{"compound": "YAg2Zn2", "space_group": "#139", "system": "-1.2% biaxial strain in the (110) plane", "method": "r²SCAN-L", "calculated electronic band gap [eV]": 0.00}
{"compound": "Hf2Ge", "space_group": "#140", "system": "-3% biaxial strain in the (001) plane", "method": "r²SCAN+SOC", "calculated electronic band gap [eV]": 0.00, "expt.": "unstrained Hf2Ge (I4/mcm): band gap 0 eV (metallic, no gap)"}
{"compound": "FeAu2Cu", "space_group": "#123", "method": "HSE06", "calculated electronic band gap [eV]": 0.00}
{"compound": "NbW2C", "space_group": "#63", "method": "r²SCAN+SOC", "calculated electronic band gap [eV]": 0.00}
{"compound": "CaPdCoP2", "space_group": "#22", "method": "HSE06", "calculated electronic band gap [eV]": 0.00}
{"compound": "In3Ga3Sb2P4", "space_group": "Cm", "system": "-1.6% biaxial strain in the (001) plane", "method": "vdW-DF3-opt1", "calculated electronic band gap [eV]": 0.00}
{"compound": "Ti3Zn2Ga", "space_group": "P-3m1", "system": "on the lattice of Sc3Zn2Ga", "method": "r²SCAN", "calculated electronic band gap [eV]": 0.00}
{"compound": "ZrVI6", "space_group": "#162", "method": "mBJ", "remark": "not the ground state", "calculated electronic band gap [eV]": 0.61}
{"compound": "TiSi4C5", "space_group": "#156", "method": "N12-SX", "calculated electronic band gap [eV]": 1.65}
{"compound": "GaAl2Sb3", "space_group": "#21", "method": "HSE06", "calculated electronic band gap [eV]": 1.28}
{"compound": "In4AlSb5", "space_group": "R3m", "method": "HSE06", "calculated electronic band gap [eV]": 0.60}
{"compound": "HfTaSi", "space_group": "#129", "method": "r²SCAN+SOC", "calculated electronic band gap [eV]": 0.00}
{"compound": "α-Ga4GeO8", "space_group": "C2/m", "method": "r²SCAN+rVV10", "calculated electronic band gap [eV]": 3.09}
{"compound": "ordered Mg0.6Hg0.4Se", "space_group": "#160", "system": "on the lattice of Cd3Hg2Se5", "method": "r²SCAN+rVV10", "calculated electronic band gap [eV]": 0.73}
{"compound": "ordered Mg0.5Zn0.5O", "space_group": "#187", "method": "WC", "calculated electronic band gap [eV]": 1.15, "expt.": "Mg0.5Zn0.5O (alloy, P63mc): band gap 4.5 eV (film)"}
{"compound": "Ga6N2P3As", "space_group": "#156", "method": "PBEsol+D3(BJ)", "calculated electronic band gap [eV]": 0.00}
{"compound": "B5N4P", "space_group": "#82", "system": "+2.4% uniaxial strain along [001], other dimensions held", "method": "PBEsol", "calculated electronic band gap [eV]": 2.81}
{"compound": "BAl2N3", "space_group": "Imm2", "method": "r²SCAN+D3(BJ)-ATM", "calculated electronic band gap [eV]": 3.61}
{"compound": "ZrTe2S", "space_group": "#11", "system": "on the lattice of TiTe2S", "method": "HSE06+D3(BJ)", "calculated electronic band gap [eV]": 0.00}
{"compound": "RbKCsRhH6", "space_group": "P3m1", "method": "HISS+SOC", "calculated electronic band gap [eV]": 3.41}
{"compound": "V5Ru", "space_group": "#65", "system": "+0.75% biaxial strain in the (100) plane", "method": "HISS+SOC", "calculated electronic band gap [eV]": 0.00}
{"compound": "NbRu", "space_group": "#63", "method": "HISS+SOC", "calculated electronic band gap [eV]": 0.00}
{"compound": "HfMnRu2", "space_group": "#123", "system": "on the lattice of NbMnRu2", "method": "HSE06", "calculated electronic band gap [eV]": 0.00}
{"compound": "ordered Sr0.5Ca0.5S", "space_group": "#123", "system": "+3% biaxial strain in the (001) plane, other dimensions held", "method": "EV93", "calculated electronic band gap [eV]": 3.03}